First-principles data

Q: What does rev-vdW-DF2 give for tin(IV) hydride (SnH₄) [I-42m, tetragonal]?
A: The net magnetic moment μ is 0.00 Bohr magnetons per atom.

Task: estimate the r2SCAN+U result for Cu2CoF9 [P-3m1].
Answer: calculated band-gap energy 1.20 eV

Task: estimate the HSE06+D3 result for Li₂MgTh₂N₄ [R-3m, rhombohedral].
Answer: net magnetic moment μ 0.00 Bohr magnetons per atom

Q: What does PBEsol, harmonic give for Hf₃Ir₂PdAl₃ [P-62m, hexagonal]?
A: The minimum PBEsol ω_opt at Γ (< 0 if imaginary) is 101 cm⁻¹, the ω_max(Γ) (PBEsol, no NAC) is 328 cm⁻¹, the PBEsol frequency of the softest cell-doubling mode (negative values denote imaginary modes) is -41 cm⁻¹, the largest imaginary phonon frequency from PBEsol (shown as negative, 0 if none) is -41 cm⁻¹ and the upper edge of the PBEsol phonon spectrum is 337 cm⁻¹.

Task: estimate the PBE result for KVTe2 [P21/m].
Answer: D_calc 4.84 g/cm3 and energy of cohesion 3.37 eV per atom

Q: What does r2SCAN+rVV10 give for RbTaOF4 [C2/m]?
A: The D_calc is 5.55 g/cm3, the energy relative to competing phases is 36 meV atom⁻¹ and the energy of cohesion is 5.65 eV per atom.

Q: What does r2SCAN+U give for FeCrSeO₆ [P312, trigonal]?
A: The calculated band-gap energy is 0.83 eV.

Q: What does vdW-DF-cx give for TiS3 [P21/m]?
A: The vacuum level difference across the freestanding monolayer is 0.00 eV.

Task: estimate the r2SCAN+rVV10 result for RuSe₂O₆ [Imm2, orthorhombic].
Answer: net magnetic moment μ 0.00 Bohr magnetons per atom

Task: estimate the r2SCAN result for NaFe₂O₃ [P-3m1, trigonal].
Answer: D_calc 4.91 g/cm3, energy relative to competing phases 69 meV atom⁻¹, energy of cohesion 4.76 eV per atom and DOS at the Fermi level 0.26 per eV per atom

Task: estimate the r2SCAN result for RuSeS [Pca2₁, orthorhombic].
Answer: calculated min. direct gap 0.96 eV

Task: estimate the r2SCAN result for trititanium tetranitride (Ti₃N₄) [C2/m, monoclinic].
Answer: V/N 10.7 Å^3/atom

Q: What does r2SCAN give for ZrTi₂Fe₃ [P6₃/mmc, hexagonal]?
A: The enthalpy of formation is 0.04 eV per atom.

Q: What does r2SCAN give for Ba₃Ca₂Ti₂O₉ [R-3m, rhombohedral]?
A: The enthalpy of formation is -3.24 eV per atom.

Task: estimate the r2SCAN+rVV10 result for Pd₃As₅Br₂₁ [P-1, triclinic].
Answer: enthalpy of formation -0.43 eV per atom

Task: estimate the r2SCAN+rVV10 result for silver orthovanadate (Ag₃VO₄) [R3m, rhombohedral].
Answer: D_calc 6.72 g/cm3, energy relative to competing phases 86 meV atom⁻¹ and energy of cohesion 4.42 eV per atom

Q: What does r2SCAN give for Ba3ReO2N3 [C2/m]?
A: The proportion of oxygen p states at the valence band edge is 68 %.

Task: estimate the r2SCAN+rVV10 result for Ba₃P₁₄ [P1, triclinic].
Answer: enthalpy of formation -0.54 eV per atom

Task: estimate the r2SCAN+rVV10 result for PbBiO2Br [Cmcm].
Answer: net magnetic moment μ 0.00 Bohr magnetons per atom

Task: estimate the HSE06 result for HfSeBr₂ [C2/m, monoclinic].
Answer: calculated min. direct gap 2.39 eV

Task: estimate the r2SCAN result for Na₂LaAuO₃ [P4/mmm, tetragonal].
Answer: D_calc 6.53 g/cm3, energy relative to competing phases 15 meV atom⁻¹ and energy of cohesion 4.61 eV per atom

Task: estimate the r2SCAN+rVV10 result for dipotassium hexafluororhenate (K₂ReF₆) [P-3m1, trigonal].
Answer: calculated band-gap energy 2.60 eV

Q: What does PBE give for CaNd₂S₂F₄ [I4/mmm, tetragonal]?
A: The D_calc is 5.14 g/cm3 and the energy relative to competing phases is -2 meV atom⁻¹.

Task: estimate the r2SCAN+rVV10 result for spinel ZnCr2S4 [Fd-3m].
Answer: largest atom-resolved magnetic moment 2.76 Bohr magnetons, saturation magnetisation μ_0M_s 0.57 T and energy advantage of parallel spin alignment over the best alternative arrangement 0.0 meV per magnetic atom
Experimentally, ZnCr2S4 (Fd-3m) has a saturation moment per atom of 0.8571 μB (single crystal, in a saturating field, 1.5 K, pulsed-field magnetisation).

Q: What does r2SCAN+rVV10 give for Y2Bi4Se9 [C2/m]?
A: The net magnetic moment μ is 0.00 Bohr magnetons per atom.

Task: estimate the r2SCAN+rVV10 result for CsRbO [Pnma].
Answer: D_calc 5.15 g/cm3, energy relative to competing phases 16 meV atom⁻¹ and energy of cohesion 2.63 eV per atom

Task: estimate the r2SCAN result for EuGeTaO₆ [P312, trigonal].
Answer: largest atom-resolved magnetic moment 5.98 Bohr magnetons, saturation magnetisation μ_0M_s 0.62 T and energy advantage of parallel spin alignment over the best alternative arrangement 1 meV per magnetic atom

Task: estimate the PBE result for cubic perovskite BaNbO₃ [Pm-3m, cubic].
Answer: net magnetic moment μ 0.00 Bohr magnetons per atom

Q: What does r2SCAN0 give for barium carbonate (BaCO₃) [R3m, rhombohedral]?
A: The calculated band-gap energy is 7.53 eV.

Task: estimate the r2SCAN result for Ba₂FeSnO₆ [I4/mmm, tetragonal].
Answer: net magnetic moment μ 0.40 Bohr magnetons per atom

Task: estimate the PBE result for rhombohedral diantimony tritelluride [R-3m, rhombohedral].
Answer: D_calc 6.04 g/cm3, energy relative to competing phases -34 meV atom⁻¹ and energy of cohesion 2.66 eV per atom
Measurements on it find a density of 6.5 g/cm³ (300 K) and a cohesive energy of 2.53 eV per atom (heats of formation).

Task: estimate the r2SCAN result for caesium hexabromoniobate(V) (CsNbBr₆) [F-43m, cubic].
Answer: V/N 39.6 Å^3/atom